DFT results

Formula; Symmetry; System; Theory; Remark; Result; measured
Sc2InGaO6; P-3m1, No. 164; +1.5% uniaxial strain along [0001]; GW (G₀W₀@PBEsol); -; calculated electronic band gap 3.23 eV; -
CsRbFe4As4; Cmmm; -2.4% biaxial strain in the (100) plane; DFT (PBEsol); -; "electronic DOS g(E_F) 0.888 states/eV per atom; spin polarization P close to the Fermi level -68.52 %; largest local magnetic moment (spin contribution) 0.903 Bohr magnetons"; -
Sc2CoZn4Pb4; Pmm2, No. 25; -; DFT (PBE); -; heat of formation -0.07 eV atom⁻¹; -
NbVS2Se2; P3m1, No. 156; at 1.5 GPa; optB86b-vdW; -; "density of states N(E) averaged over approximately E_F ± 0.2 eV 0.654 states/eV per atom; spin polarization P close to the Fermi level -8.24 %; largest local magnetic moment (spin contribution) 0.773 Bohr magnetons"; -
MgS; P63mc; -; PET-OMAD-S (machine-learned potential); -; mean atomic volume 22.5 Å3/atom; MgS (Fm-3m): volume 17.61 Å³/atom (diffraction)
SnSi5C6; P3m1; -2.4% biaxial strain in the (0001) plane, other dimensions held; HSE06@PBE; -; calculated electronic band gap 1.35 eV; -
ScBi2AlO6; R3, No. 146; -; SevenNet-0 (machine-learned potential); -; "Voigt–Reuss–Hill shear modulus 50.49 GPa; Hill Young's modulus E_H 130.1 GPa; C11 206.5 GPa; C12 98.59 GPa; C13 46.10 GPa; C33 153.2 GPa"; -
Ta3N5; Imm2; +3% biaxial strain in the (001) plane, other dimensions held; r2SCAN meta-GGA; -; avg. in-plane stress (+ = tension) 15.32 GPa; -
InAlPSb; P3m1, No. 156; -; MS2; -; conduction-band effective mass 0.11 m₀; -
pyrite-type RuS2; Pa-3; -; rev-vdW-DF2; -; hole eff. mass (directional harmonic avg.) 0.957 m₀; -
LiAgFeTe2; C2/m, No. 12; at 1.5 GPa; DFT (PBEsol); not the ground state; mean atomic volume 24.2 Å3/atom; -
Ag2S; Cmcm; -1.2% biaxial strain in the (100) plane; PBE0; -; calculated electronic band gap 2.28 eV; unstrained Ag2S (α): band gap 1.0 eV (approximate)